With rev-vdW-DF2, we obtain for BaAg2AuZn [I4mm] a V/N of 23.3 Å^3/atom.

With rev-vdW-DF2, we obtain for BaPbI [R-3m] (+1% [11-20] uniaxial strain) a V/N of 45.5 Å^3/atom.

With PBEsol, we obtain for In4AsSb3 [Amm2] a V/N of 33.0 Å^3/atom.

Calculations on CaBi2S3O [Cm] with r2SCAN yield a V/N of 25.0 Å^3/atom.

Calculations on TiVAl2 [P4/mmm] with PBEsol yield a V/N of 14.8 Å^3/atom.

Calculations on cubic VFeSb (+1.5% [001] uniaxial strain) with WC yield a V/N of 15.8 Å^3/atom.

With PET-OMat-S (machine-learned potential), we obtain for austenite Mn2NiGa a V/N of 12.2 Å^3/atom.

Calculations on MgLa2SnO6 [R-3] with PET-OMAD-S+D3(BJ) (machine-learned potential) yield a V/N of 12.8 Å^3/atom.

Calculations on Ti3TaNb2W3Al3 [Imm2] with HSE06 yield a V/N of 16.3 Å^3/atom.

Calculations on InAlPAs [P3m1] (-1.5% [1-100] uniaxial strain) with PET-OMat-S (machine-learned potential) yield a V/N of 24.7 Å^3/atom.

With r2SCAN+SOC, we obtain for BaCaZn [P4/nmm] a V/N of 36.3 Å^3/atom.

Calculations on LiYNiSi [F-43m] with r2SCAN yield a V/N of 15.0 Å^3/atom.

With vdW-DF3-opt1, we obtain for Ir2PtNiAl2 [P4mm] a V/N of 13.3 Å^3/atom.

Calculations on P2SSe2 [C2/m] with rVV10 yield a V/N of 22.8 Å^3/atom.

With PBEsol, we obtain for CaHfPt2 [P4/mmm] a V/N of 19.6 Å^3/atom.

With r2SCAN+D3(BJ)-ATM, we obtain for CsRbHfCl6 [F-43m] a V/N of 29.8 Å^3/atom.

Calculations on PbRuTeO6 [P312] (at a pressure of 10 GPa) with LAK yield a V/N of 13.3 Å^3/atom.

With r2SCAN, we obtain for LuTi2TaO8 [I-4m2] a V/N of 12.2 Å^3/atom.

With PBEsol, we obtain for HfZr2CN2 [Imm2] a V/N of 12.0 Å^3/atom.

Calculations on ScAlN2 [P4/mmm] (at a pressure of 4 GPa) with MACE-MPA-0+D3(BJ) (machine-learned potential) yield a V/N of 9.8 Å^3/atom.

With CHGNet 0.3.0+D3(BJ) (machine-learned potential), we obtain for SO2 [P21] (at a pressure of 3 GPa) a V/N of 13.3 Å^3/atom. Experiment gives SO2 (Aea2) at ambient pressure a volume of 18.45 Å³/atom (143 K, diffraction).

Calculations on MgLi2SnTe4 [I-4] with PBEsol yield a V/N of 32.2 Å^3/atom.

With PBEsol, we obtain for LiY2AuO2Te2 [P-4m2] (+0.8% uniaxial strain along [100]) a V/N of 19.2 Å^3/atom.

Calculations on Nb2CuCS2 [P3m1] (at a pressure of 10 GPa) with HSE06 yield a V/N of 13.8 Å^3/atom.

Calculations on CaNi2PtAl2 [Cmmm] with PBEsol yield a V/N of 15.5 Å^3/atom.

With r2SCAN, we obtain for Na2GeClBr3 [Immm] a V/N of 30.4 Å^3/atom.

With PBEsol, we obtain for Ga2Al2NSb3 [R3m] a V/N of 24.3 Å^3/atom.

Calculations on WTaGe2Si2 [Cm] with PBEsol yield a V/N of 14.6 Å^3/atom.

Calculations on Ga4PAsSb2 [P-4m2] with HISS+SOC yield a V/N of 24.6 Å^3/atom.

With HSE06, we obtain for Zn2CdHgS3Se [Pm] a V/N of 23.5 Å^3/atom.

With PBEsol, we obtain for BaSrSbF [P4/nmm] a V/N of 30.7 Å^3/atom.

With rMS-RPBEl, we obtain for TiSi5Mo2Ru4 [I4/mmm] a V/N of 13.2 Å^3/atom.